[BEEF-vdW] PtAl in Pm-3m, on the lattice of PtCu: computed band gap = 0.00 eV; vs experimental value: unstrained PtAl (P213): band gap = 0 eV (a metal, no gap)